First-principles data

Task: estimate the DD-RSH-CAM result for monoclinic C6Cl4S6Ru2 in No. 12 (under 2 GPa pressure).
Answer: calculated minimum vertical band gap 3.984 eV

Task: estimate the HSE06 hybrid DFT result for monoclinic Ga2In2BAs5 in No. 8.
Answer: calculated minimum vertical band gap 0.914 eV

Task: estimate the DFT (PBEsol) result for orthorhombic Hg2Mg2S3Se in No. 35.
Answer: calculated minimum vertical band gap 0.877 eV

Task: estimate the M11 result for YAgSn2S4 in P2/m.
Answer: calculated minimum vertical band gap 5.428 eV

Q: What does DD-r2SCANH give for triclinic C6H4ClNO2 in No. 1 (under 4 GPa pressure)?
A: The calculated minimum vertical band gap is 5.403 eV.

Q: What does HSE06 hybrid DFT give for MoO3-II in P21/m (+1.5% uniaxial strain along [100])?
A: The calculated minimum vertical band gap is 4.387 eV.
Experimentally, MoO3 (orthorhombic alpha-MoO3, Pnma) has a smallest direct gap of 3.2 eV (nanostructure, diffuse reflectance spectroscopy).

Q: What does DD-RSH-CAM give for tetragonal CdBeSe2 in No. 122?
A: The calculated minimum vertical band gap is 3.105 eV.

Q: What does SCAN0 give for C2H6Cd in P21/c?
A: The calculated minimum vertical band gap is 5.810 eV.

Task: estimate the HSE06 hybrid DFT result for orthorhombic Mo2Ag3CuTe8 in No. 22 (+2% biaxial strain parallel to (010), zero out-of-plane strain).
Answer: calculated minimum vertical band gap 0.752 eV

Q: What does HSE06 hybrid DFT give for trigonal CrW2Se4Te2 in No. 156?
A: The calculated minimum vertical band gap is 1.196 eV.

Task: estimate the HSE06 hybrid DFT result for monoclinic Li4BaSb2 in No. 12 (in the BaIn4Sb2 lattice).
Answer: calculated minimum vertical band gap 0.267 eV

Task: estimate the r2SCAN+D3(BJ) result for orthorhombic SiS2.
Answer: calculated minimum vertical band gap 3.505 eV

Task: estimate the HSE06 hybrid DFT result for monoclinic AlMnB in No. 12 (+3.6% biaxial strain parallel to (001), zero out-of-plane strain).
Answer: calculated minimum vertical band gap 0.993 eV, elastic strain energy 37.55 meV per atom and mean biaxial stress (tension positive) 15.09 GPa

Task: estimate the HSE06+D3 result for rhombohedral C4Cl3CoO4Ge in No. 146 (in the C4Cl3CoO4Sn lattice).
Answer: calculated minimum vertical band gap 4.694 eV

Q: What does evGW0@r2SCAN give for InGaAlSb3 in Cm (+3% uniaxial strain along [001])?
A: The calculated minimum vertical band gap is 1.029 eV.

Task: estimate the rVV10 result for C7H4F2Se in P21/m.
Answer: calculated minimum vertical band gap 1.174 eV

Task: estimate the r2SCAN meta-GGA result for chalcopyrite ZnSnAs2 in I-42d (-1.5% biaxial strain in the (001) plane).
Answer: calculated minimum vertical band gap 0.333 eV
Experimentally, unstrained ZnSnAs2 (chalcopyrite, I-42d) has a band gap of 0.73 eV (300 K).

Q: What does HSEsol give for trigonal TiZr2S6 in No. 162?
A: The calculated minimum vertical band gap is 1.827 eV.

Task: estimate the r2SCAN+rVV10 result for monoclinic SbAlBr6 in No. 12.
Answer: calculated minimum vertical band gap 3.181 eV

Q: What does rev-vdW-DF2 give for monoclinic HfCl4 in No. 13 (biaxial ε_∥ = -1%, (001) plane)?
A: The calculated minimum vertical band gap is 3.863 eV.

Q: What does DD-r2SCANH give for monoclinic In2MgSe2Te2 in No. 5 (biaxial ε_∥ = -1.2%, (001) plane)?
A: The calculated minimum vertical band gap is 2.252 eV.

Q: What does PBE0 give for cubic Zn4CoY in No. 216?
A: The calculated minimum vertical band gap is 1.158 eV.

Task: estimate the HSE06+D3 result for trigonal W2SSe2Te in No. 156 (biaxial ε_∥ = -0.8%, (0001) plane).
Answer: calculated minimum vertical band gap 1.435 eV, elastic strain energy 2.303 meV per atom and mean biaxial stress (tension positive) -2.098 GPa

Q: What does LDA (VWN) give for monoclinic GaAlAg2O4 in No. 10 (in the Ag2ScAlO4 lattice)?
A: The calculated minimum vertical band gap is 0.987 eV.